DFT results

Task: estimate the TPSS result for wurtzite InN ((0001) in-plane biaxial strain of -1.2%).
Answer: calculated band gap Eg 0.00 eV
Experiment gives unstrained InN (P63mc) a band gap of 0.67 eV (direct).

Q: What does PBE0@PBE give for cubic perovskite CsCdBr3 (space group Pm-3m)?
A: The calculated band gap Eg is 2.46 eV.
In the lab, CsCdBr3 (P63/mmc) shows an optical gap of 4.1 eV (experimental value quoted from earlier work).

Task: estimate the HSE03 result for the lanthanum scandium oxide LaScO3 (space group P-6m2) (using the LaLuO3 cell parameters).
Answer: calculated band gap Eg 2.63 eV
As measured, unstrained LaScO3 (Pnma) has a band gap of 6.0 eV (onset of optical conductivity).

Task: estimate the DFT (PBE) result for Sr3Ca (space group Pm-3m).
Answer: calculated band gap Eg 0.00 eV

Task: estimate the HSEsol result for the yttrium nickel antimonide YNiSb (space group F-43m) ([001] axis strained uniaxially by +3%).
Answer: calculated band gap Eg 0.37 eV

Task: estimate the B3LYP result for cubic BaF2 (space group Fm-3m) (-3% biaxial strain in the (111) plane, other dimensions held).
Answer: calculated band gap Eg 9.34 eV
When unstrained BaF2 (Fm-3m) is measured, the band gap is 10.59 eV.

Task: estimate the DFT (PBEsol) result for SbBN2 (space group P-4m2).
Answer: calculated band gap Eg 0.00 eV

Q: What does DFT (PBE) give for ZnSiN2 (space group R-3m)?
A: The calculated band gap Eg is 2.14 eV.

Task: estimate the HSE06@PBE result for the magnesium cadmium telluride MgCdTe2 (space group P3m1).
Answer: calculated band gap Eg 2.09 eV

Task: estimate the PBE0 result for 2H-SiC (space group P63mc).
Answer: calculated band gap Eg 3.98 eV
Measurements on it find a band gap of 3.3 eV (2H, 298 K, indirect, approximate).

Task: estimate the rev-vdW-DF2 result for rock-salt YS ((001) in-plane biaxial strain of +1.6%).
Answer: calculated band gap Eg 0.00 eV
In the lab, unstrained YS (Fm-3m) shows a band gap of 0 eV (a metal, no gap).

Q: What does DFT (PBEsol) give for HfZn3 (space group I4/mmm) (on the lattice of HfAl3)?
A: The calculated band gap Eg is 0.00 eV.

Q: What does HSE06 hybrid DFT give for Y2O3 (space group P-3m1) (on the lattice of La2O3)?
A: The calculated band gap Eg is 5.01 eV.
As measured, unstrained Y2O3 (cubic, Ia-3) has a band gap of 5.6 eV.

Q: What does DFT (PBEsol) give for Hf2Ge (space group I4/mcm) (-1.2% biaxial strain in the (001) plane)?
A: The calculated band gap Eg is 0.00 eV.
Measurements on unstrained Hf2Ge (I4/mcm) find a band gap of 0 eV (metallic, no gap).

Q: What does GW (G0W0@PBE) give for half-Heusler TiPdGe (at 5 GPa)?
A: The calculated band gap Eg is 0.86 eV.

Q: What does r2SCAN meta-GGA give for AgIr intermetallic (space group P4/mmm)?
A: The calculated band gap Eg is 0.00 eV.

Task: estimate the DFT-LDA result for HfPd2In (space group Fm-3m).
Answer: calculated band gap Eg 0.00 eV
When it is measured, the band gap is 0 eV (Heusler, a metal, no gap).

Q: What does HSE06 hybrid DFT give for ferroselite (FeSe2) ((100) in-plane biaxial strain of +2.4%)?
A: The calculated band gap Eg is 1.60 eV.
When unstrained FeSe2 (Pnnm) is measured, the band gap is 0.9 eV.

Q: What does DFT (PBEsol) give for YPS4 (space group I-4)?
A: The calculated band gap Eg is 1.41 eV.

Q: What does r2SCAN meta-GGA give for RhPtIr2 (space group P4/mmm)?
A: The calculated band gap Eg is 0.00 eV.

Q: What does r2SCAN meta-GGA give for Zr2Ga (space group I4/mcm) (on the lattice of Zr2Ni)?
A: The calculated band gap Eg is 0.00 eV.
When unstrained Zr2Ga (C16, I4/mcm) is measured, the band gap is 0 eV (a metal, no gap).

Task: estimate the MS2 result for Nb3Sb (space group Pm-3n).
Answer: calculated band gap Eg 0.00 eV
When Nb3Sb (Pm-3n) is measured, the band gap is 0 eV (a metal, no gap).

Task: estimate the DFT (PBE) result for D022 NbGa3 ((001) in-plane biaxial strain of +1.5%).
Answer: calculated band gap Eg 0.00 eV

Q: What does HSE06@PBE give for the cadmium chloride CdCl2 (space group R-3m) ((0001) in-plane biaxial strain of +2.4%)?
A: The calculated band gap Eg is 4.56 eV.
Experimentally, unstrained CdCl2 (R-3m) has a band gap of 6.4 eV (single crystal, near-normal-incidence reflectance).

Task: estimate the DFT-LDA result for 4H hexagonal Ag (input structure in space group P63/mmc).
Answer: calculated band gap Eg 0.00 eV
Experiment gives Ag (phase not stated) a band gap of 0 eV (a metal, no gap).

Q: What does GW (G0W0@PBE) give for c-BN ([001] axis strained uniaxially by +1.2%)?
A: The calculated band gap Eg is 5.91 eV.
When unstrained BN (zincblende, F-43m) is measured, the band gap is 6.4 eV (300 K).

Task: estimate the r2SCAN+rVV10 result for B2NP (space group Cm) ([010] axis strained uniaxially by -0.75%).
Answer: calculated band gap Eg 0.00 eV

Task: estimate the HSE06@PBE result for AgNO3 (space group R-3c).
Answer: calculated band gap Eg 3.23 eV

Task: estimate the HSE06@PBE result for BeZnSeTe (space group P3m1) (+1.5% biaxial strain in the (0001) plane).
Answer: calculated band gap Eg 2.10 eV

Q: What does HSE06@PBE give for rock-salt LiCl (space group Fm-3m) (+3.6% biaxial strain in the (001) plane)?
A: The calculated band gap Eg is 7.52 eV.
In experiments on unstrained LiCl (Fm-3m), the band gap is 9.5 eV (approximate, exciton absorption not clearly separated, optical absorption).

Task: estimate the r2SCAN+D3(BJ) result for the copper silver aluminum sulfide CuAgAl2S4 (space group I-4).
Answer: calculated band gap Eg 2.21 eV

Q: What does PBE+D3(BJ) give for K2ICl (space group P4/mmm)?
A: The calculated band gap Eg is 4.35 eV.